Computed values

When Zn$_{3}$NiY$_{3}$Ge$_{2}$ [P$\bar{6}$2m] is calculated with r2SCAN, the shear modulus G is 54 GPa and the Young's modulus E is 135 GPa.

We ran r2SCAN+rVV10 on trirutile Ta$_{2}$MgO$_{6}$ and found that its atomic volume is 11.3 Å3/atom. Experimentally, it has a volume of 11.38 Å³/atom (diffraction).

When SnNiMgO$_{4}$ [P4$_{1}$22] is calculated with r2SCAN, the net magnetic moment μ is 0.00 μB/atom.

When the (121) surface of Ni3B [Pnma] (no spin) is calculated with r2SCAN+rVV10, the work function φ is 5.14 eV.

We ran r2SCAN+rVV10 on GaSiO$_{3}$ [P2$_{1}$] and found that its enthalpy of formation is -2.42 eV atom⁻¹.

When Sc$_{2}$TeSe$_{2}$ [Fddd] is calculated with HSE06+D3, the atomic volume is 24.7 Å3/atom.

When In$_{3}$Ba$_{7}$O$_{2}$(001) [I4/mmm] is calculated with r2SCAN (remark: on (001), next to Ba and In), the r2SCAN dissociative adsorption energy of NH$_{3}$ (adjacent fragments) is -0.74 eV.

When C$_{6}$H$_{5}$N$_{3}$(100) [Pna2$_{1}$] is calculated with r2SCAN, the surface energy σ is 0.04 J m⁻².

When CdCa$_{3}$O$_{4}$ [Cmmm] (start: HSE06) is calculated with G0W0@HSE06, the minimum direct G0W0 band gap (HSE06 starting point) is 5.49 eV and the E$_{g}$^dir − E$_{g}$ (HSE06+G0W0) is 0.38 eV.

We ran r2SCAN on Ga$_{2}$ZnSiP$_{4}$(101) [I$\bar{4}$2m] and found that its surface energy σ is 1.17 J m⁻².

When a H interstitial in Co$_{3}$B [Pnma] is calculated with r2SCAN, the interstitial hydrogen binding energy is -0.18 eV and the partial atomic volume of a single added H atom is 2.2 Å^3.

We ran r2SCAN on V$_{5}$Sb$_{4}$ [I4/m] (non-spin-polarized) and found that its shear modulus G is 51.2 GPa and its Young's modulus E is 128 GPa.